Simulation summary

HSEsol run on BeCd3Te4 [I-42m] finished: calculated band gap = 2.03 eV
r²SCAN run on BaCu [P63/mmc] finished: electron–phonon coupling constant times mean square phonon energy = 19.8 meV², ω_log (r2SCAN) = 8.5 meV
r²SCAN run on liberite (BeLi2O4Si) finished: elastic shear modulus = 79 GPa, Young's modulus = 193 GPa
r²SCAN run on GaO6Sr2Ta [I4/m] finished: cell volume per atom = 12.3 Å³/atom; vs experiment: volume = 12.27 Å³/atom (298 K, diffraction)
r²SCAN run on LaOSbZn [P4/nmm] finished: heat of formation = -1.95 eV atom⁻¹
perturbation theory (r2SCAN) run on AsCd2Ge2P3 [C2] finished: high-frequency dielectric constant used as input to AMSET = 11.5
Boltzmann equation in r2SCAN run on ScSe2 [C2/m] finished: ratio of coherence conductivity κc to total lattice thermal conductivity κL at 300 K (BTE with the r2SCAN functional) = 2.21 %, κph anisotropy (most conductive over least conductive direction) at T = 300 K in r2SCAN = 2.73, minimum over directions of the r2SCAN lattice thermal conductivity (LTC) at 300 K = 2.80 W/mK, mean relative phonon linewidth at 300 K (r2SCAN) = 1.5 %, average κL at 300 K (BTE, r2SCAN) = 5.76 W/mK
HSE run on Ba3Ga2N4 [Pnna] finished: calculated direct gap Eg^dir = 2.77 eV, calculated band gap with SOC = 2.65 eV, mass density = 6.19 g/cc, E_hull (compound itself excluded from the hull) = -21 meV/atom; vs experiment: density = 6.148 g/cm³ (orthorhombic, calculated from X-ray cell)
G0W0@r2SCAN run on CdSTeZn [R3m], start: r²SCAN finished: lowest direct QP gap from one-shot GW starting from r2SCAN = 1.84 eV, energy difference between the lowest direct and fundamental quasiparticle gaps (G₀W₀, r²SCAN starting point) = 0.00 eV
G0W0@r2SCAN run on O2Pr2S [P-3m1] (remark: 4f levels left out) finished: calculated lowest direct QP bandgap (G0W0, before subtracting the exciton binding energy) = 5.05 eV
GGA-PBEsol run on V3W5 [P4/mmm] finished: room-temperature resistivity = 4.5 uOhm cm
r²SCAN run on AgGa5S8 [P-42m] finished: phonon thermal conductivity κph in the direction where it is highest, from the Boltzmann equation with r2SCAN at 300 K = 5.30 W/mK